DFT results

Crystal, Symmetry, System, Theory, Remark, Result, expt.
orthorhombic GaAl2As3, "Imm2, #44", -2.4% uniaxial strain along [100], optB88-vdW, -, electron effective mass 0.09 m_e, -
Mn2SnTiO6, R3, -, SevenNet-0 (machine-learned potential), -, atomic volume 11.9 Å^3/atom, -
orthorhombic-I ZrO2, -, -, SevenNet-0 (machine-learned potential), -, atomic volume 12.2 Å^3/atom, "ZrO2 (P21/c): volume = 11.73 Å³/atom (298 K, diffraction)"
SbB3N4, P-6m2, -, HSE06, -, theoretical bandgap 0.00 eV, -
monoclinic CoNiAu2Sn4, "C2/m, #12", -, WC, without LO-TO splitting, highest Γ-point phonon frequency 237 1/cm, -
tetragonal ZrTa, "P4/mmm, #123", -, TPSS, -, E_form 0.22 eV atom⁻¹, -
rhombohedral GaAl6As6Bi, "R3m, #160", -, PBE, -, density 4.253 g/cm3; ⟨dNN⟩ 2.499 angstrom; cell parameter a 4.121 angstrom; length of lattice vector c 70.88 angstrom; avg. NN distance at the Bi site (4 neighbors) 2.679 angstrom, -
orthorhombic FePtPdNi, "Pmmm, #47", +2% uniaxial strain along [010], EAM (force field), -, strain energy 1.441 meV per atom; uniaxial stress (tension positive) 1.747 GPa, -